As measured, NaInO2 (rhombohedral delafossite, R-3m) has a band gap of 3.9 eV (powder, diffuse reflectance spectroscopy). Calculations on sodium indium oxide (NaInO2) (R3m, no. 160) with DFT-HSE06 yield a theoretical smallest direct gap of 3.434 eV.
Calculations on lanthanum gold oxide (LaAuO2) (R-3m, no. 166) with TASK yield a theoretical smallest direct gap of 3.816 eV.
Calculations on In3Ga2P4As (Imm2) with DFT-r2SCAN yield a theoretical smallest direct gap of 0.970 eV.
Calculations on Ga2MgGeN4 (I-42m, no. 121) (uniaxial [001] strain of -0.5%) with RS-DDH yield a theoretical smallest direct gap of 3.724 eV.
Calculations on zincblende BeS (pressure: 1.5 GPa) with DFT-HSE06 yield a theoretical smallest direct gap of 6.939 eV.
Experimentally, Cd0.6Mg0.4Te (alloy, F-43m) has a band gap of 2.35 eV (film, 5 K). With DD-r²SCANH, we obtain for magnesium cadmium telluride (Mg2Cd3Te5) (R3m, no. 160) (biaxial ε∥ = -3%, (10-10) plane) a theoretical smallest direct gap of 2.286 eV.
In the lab, Sn3N4 (Fd-3m) shows a band gap of 1.6 eV (powder, soft X-ray absorption and emission spectroscopy). With DFT-HSE06, we obtain for tin nitride (Sn3N4) (R-3m, no. 166) a theoretical smallest direct gap of 1.262 eV and a hole mass (harmonic mean over directions) of 0.307 m_e.
With GAM, we obtain for Sr2HfPtO6 (C2/m) (+1.5% biaxial strain in the (001) plane) a theoretical smallest direct gap of 1.758 eV.
Calculations on magnesium cadmium selenide (MgCdSe2) (P-4m2, no. 115) with B3PW91 yield a theoretical smallest direct gap of 2.628 eV.
Calculations on Mg4K2Cs2SbP3 (I4mm, no. 107) (constrained to the Cs2K2Mg4SbAs3 lattice) with GW (G0W0 from r²SCAN) yield a theoretical smallest direct gap of 2.146 eV.
Calculations on TlSbF4 (C2) (+2% biaxial strain in the (001) plane, other dimensions held) with DFT-PBEsol (remark: doubtful: it relaxed to a cell whose proportions differ from the given one's by over 8%) yield a theoretical smallest direct gap of 4.109 eV.
Calculations on InAlSb2 (R3m) (+1.6% uniaxial strain along [11-20], other dimensions held) with DFT-PBEsol yield a theoretical smallest direct gap of 0.216 eV.
Calculations on Sr2GeO4 (I4/mmm, no. 139) with RS-DDH+SOC yield a theoretical smallest direct gap of 5.853 eV.
With DFT-HSE06, we obtain for HgNa2SiSe4 (I-42m, no. 121) a theoretical smallest direct gap of 2.536 eV.
Calculations on rubidium thallium oxide (RbTlO2) (R-3m, no. 166) with WC yield a theoretical smallest direct gap of 1.064 eV.
Calculations on GaNaFr2Cl5F (I4mm, no. 107) with DFT-HSE06 yield a theoretical smallest direct gap of 4.463 eV.